1. indium phosphide: PBEsol on HSE06 bands+SOC 300 K electron mobility averaged over x, y and z 3700 cm² V⁻¹ s⁻¹, average electron mobility in the strained plane at room temperature 3700 cm² V⁻¹ s⁻¹, μ_n (300 K, normal to strain plane) 3700 cm² V⁻¹ s⁻¹, hole mobility at room temperature averaged over x, y and z 167.0 cm² V⁻¹ s⁻¹, ⟨μ_h⟩ in the strained plane (300 K) 167.0 cm² V⁻¹ s⁻¹, 300 K hole mobility in the direction normal to the strained plane 167.0 cm² V⁻¹ s⁻¹; vs observed: electron mobility 5400 cm²/(V s) (300 K, handbook's upper value for pure samples), hole mobility 150 cm²/(V s) (low-field)
2. InAuCuSb (P3m1): DFT-PBEsol elastic-constant Debye temperature T_D 221.6 K
3. InB3N4 (P-43m), +1.5% (001) biaxial strain: DFT-PBEsol calculated density 5.206 g/cm^3, mean NN distance 1.709 Å, shortest In–neighbor distance in the first coordination shell 1.972 Å, longest center-to-vertex distance in the In coordination polyhedron 1.972 Å, lattice strain perpendicular to the (001) planes -1.238 %
4. Al4AsBi3 (P-4m2): PET-MAD-S 1.6 (machine-learned potential) formation energy from the elements -0.11 eV/atom